Task: estimate the WC result for the (100) surface of Ru3Ga (I4/mmm) (7.4 Å film).
Answer: DOS near E_F (about ±0.2 eV) 1.431 states/eV per atom

Q: What does PBE give for Mo3B (Cmcm)?
A: The DOS near E_F (about ±0.4 eV) is 0.657 states/eV per atom.

Experimentally, HgSe (F-43m) has a volume of 27.98 Å³/atom (diffraction).
Q: What does PBEsol give for cinnabar-type HgSe?
A: The V/N is 25.4 Å3/atom.

Task: estimate the PBE result for the GaHg (0 0 1) surface (No. 198) (d_slab = 5.7 Å).
Answer: work function Φ 4.29 eV

Task: estimate the PBE result for ZrTiAl₂Sb₂ (No. 22).
Answer: E_form -0.37 eV atom⁻¹

Task: estimate the PBE result for the delta′-Ti₂N (0 0 1) surface (d_slab = 11.0 Å).
Answer: work function Φ 3.52 eV

Q: What does MACE-MPA-0 (machine-learned potential) give for In₂Ga₃AlP₆ (No. 8)?
A: The E_form is -0.37 eV atom⁻¹.

Q: What does PBE give for ScGeSi (F222)?
A: The cell length a is 5.257 Å, the b lattice parameter is 5.258 Å, the length of lattice vector c is 16.31 Å, the density is 4.293 g/cm3, the nearest-neighbor distance averaged over all atoms is 2.568 Å and the mean separation ⟨d⟩ between scandium and its 12 closest neighbors is 3.069 Å.